DFT results

As measured, unstrained MgTe (F-43m) has a band gap of 3.6 eV.
Task: estimate the DFT (r2SCAN) result for NiAs-type MgTe (P63/mmc) (+3% shear strain between [1-100] and [11-20]).
Answer: theoretical bandgap energy 1.41 eV

Experimentally, unstrained Co2Si (Pnma) has a band gap of 0 eV (metallic, no gap).
Task: estimate the PBEsol+DMFT result for dicobalt silicide (Co2Si) (Fm-3m, no. 225) (+1% (001) biaxial strain).
Answer: theoretical bandgap energy 0.00 eV

Q: What does TPSSh give for Nb2RuNiSn2 (I-42d, no. 122)?
A: The theoretical bandgap energy is 0.62 eV.

Task: estimate the DFT (PBEsol) result for zirconium germanate (ZrGeO4) (Cmmm, no. 65) (+3% biaxial (001) strain at constant perpendicular cell length).
Answer: theoretical bandgap energy 1.19 eV

Experimentally, Ba2In2O5 (Ima2) has an optical gap of 2.94 eV (at an unstated temperature, by diffuse reflectance spectroscopy, on a polycrystal).
Q: What does hybrid DFT (HSE06) give for brownmillerite barium indate (-1% (001) biaxial strain)?
A: The theoretical bandgap energy is 2.26 eV.

Experimentally, unstrained Ti (P63/mmc) has a band gap of 0 eV (a metal, no gap).
Q: What does hybrid DFT (HSE06) give for α-titanium (P63/mmc, no. 194) (sheared by +1.5% between the [11-20] and [1-100] axes)?
A: The theoretical bandgap energy is 0.00 eV.

Task: estimate the DFT (LDA) result for TiRhCuSi2 (I-4m2) (on the lattice of ZrRhCuSi2).
Answer: theoretical bandgap energy 0.00 eV

Q: What does hybrid DFT (HSE06) give for SrCo2Pb2 (I4/mmm, no. 139) (at the lattice parameters of SrCo2Sn2)?
A: The theoretical bandgap energy is 0.00 eV.

In the lab, ZnO (P63mc) shows a band gap of 3.2 eV (wurtzite).
Task: estimate the DD-RSH-CAM result for zinc oxide (ZnO).
Answer: theoretical bandgap energy 4.01 eV

Q: What does HSEsol give for Si2SnGe (Cc) (+2% uniaxial strain along [001], other dimensions held)?
A: The theoretical bandgap energy is 0.90 eV.

Q: What does HSE12 give for MgCdS2 (R3m)?
A: The theoretical bandgap energy is 3.29 eV.

Q: What does BLYP give for Mg3ZrTi2N6 (C2/m, no. 12)?
A: The theoretical bandgap energy is 0.61 eV.